Q: What does DFT-r2SCAN give for Co$_{4}$Pt$_{3}$ (#139)?
A: The largest atom-resolved magnetic moment is 2.10 Bohr magnetons, the μ_0M_s is 1.14 T, the magnitude of the spin polarisation of the Fermi-level density of states is 59 % and the ferromagnetic stabilization energy relative to the lowest competing magnetic order is 6.7 meV per magnetic atom.

Task: estimate the AFQMC on cohesion (with the RPA's size correction) result for ZnAlAsS (#160).
Answer: E$_{coh}$ (AFQMC) 3.56 eV atom⁻¹ and relative correlation contribution to the cohesive energy 38.5 %

Task: estimate the DFT-r2SCAN result for Ga8O5(BO4)(BO3)3 (Cm).
Answer: rigidity modulus 70 GPa and Young's modulus of elasticity 182 GPa

Q: What does r2SCANh give for BaS$_{2}$ (#15)?
A: The volume is 29.8 Å3/atom.
Measurements on it find a volume of 29.04 Å³/atom (diffraction).

Task: estimate the DFT-r2SCAN result for Co$_{3}$Ni$_{2}$ (#166).
Answer: rigidity modulus 105 GPa and Young's modulus of elasticity 270 GPa

Q: What does DFT-r2SCAN give for Ag$_{3}$P$_{11}$ (#8)?
A: The bulk modulus K is 59 GPa.

Task: estimate the DFT-r2SCAN result for Ti3NiC (Cmcm).
Answer: magnetization M 0.00 μ_B/atom

Task: estimate the DFT-r2SCAN result for SrCa$_{2}$MgSi$_{2}$O$_{8}$ (#147).
Answer: density 3.73 g cm⁻³, energy above the lowest-energy combination of other phases 4 meV per atom and crystal binding energy relative to isolated atoms 6.10 eV atom⁻¹

Task: estimate the r2SCAN+rVV10 result for TlIn3Bi4 (P-43m) (no spin).
Answer: rigidity modulus 11.8 GPa and Young's modulus of elasticity 31.6 GPa

Task: estimate the r2SCAN+DMFT at 600 K with a fixed double counting result for ZrMn$_{6}$Sn$_{6}$ (#191).
Answer: share of the density of states projected onto magnetic ions at the poorer gap edge in dynamical mean-field theory (0 if there is no gap or a wide band sets it) 0.00 % and mean long-time local moment on manganese in dynamical mean-field theory 2.87 Bohr magnetons

Task: estimate the DFT-r2SCAN result for a (100)-oriented surface of CaSeO$_{3}$ (#14).
Answer: surface energy 0.26 J m-2

Task: estimate the DFT-r2SCAN result for Fe$_{2}$N (#2).
Answer: volume 10.2 Å3/atom
In experiments on Fe2N (P-31m), the volume is 9.75 Å³/atom (diffraction).

Q: What does DFT-r2SCAN give for PrCuSn$_{2}$ (#63)?
A: The E$_{f}$ is -0.54 eV atom⁻¹.

Task: estimate the a photovoltaic cell's simulation (drift-diffusion, with HSE06's gap and AMSET on r2SCAN's bands) result for ordered ZnTe$_{0.8}$S$_{0.2}$ (#156).
Answer: PCE under a 450 nm laser 15.5 %, J–V curve fill factor at a laser wavelength of 450 nm 76 %, I$_{sc}$ per watt of incident laser power at 450 nm 334 mA/W and PV cell open circuit voltage under laser light (λ = 450 nm) 0.61 V

Q: What does r2SCAN+D4 give for a (001)-oriented surface of P (#12)?
A: The surface energy is 0.12 J m-2.

Task: estimate the DFT-r2SCAN result for YRhGe$_{2}$ (#71).
Answer: E$_{f}$ -0.90 eV atom⁻¹

Task: estimate the DFT-r2SCAN result for ThCr2Si2-type ScCo$_{2}$Si$_{2}$.
Answer: bulk modulus K 172 GPa

Task: estimate the DFT-r2SCAN result for the (301) surface of TiB (Pnma).
Answer: work function Φ 4.09 eV

Q: What does DFT-HSE06 give for BiInO$_{3}$ (#62)?
A: The calculated band gap is 3.74 eV.

Q: What does r2SCAN+U give for La3MoO6 (R-3) (remark: the magnetic order is undecided)?
A: The magnetization M is 0.00 μ_B/atom.

Task: estimate the DFT-r2SCAN result for KSrP (#62).
Answer: rigidity modulus 14 GPa and Young's modulus of elasticity 36 GPa

Q: What does GW (G0W0 from HSE06) give for K2Sn2Se5 (C2/c)?
A: The calculated band gap is 2.17 eV.

Task: estimate the HSE06, with r2SCAN's spin-orbit correction result for ZnGaAsS (#31) (light: 450, lifetime: 1, gap: HSE06, bands: semilocal).
Answer: calculated bandgap of the PV cell absorber 1.98 eV

Q: What does AFQMC on the volume (against r2SCAN) give for monoclinic AlNbO4 (C2/m)?
A: The auxiliary-field quantum Monte Carlo correction to the volume is -0.3 %.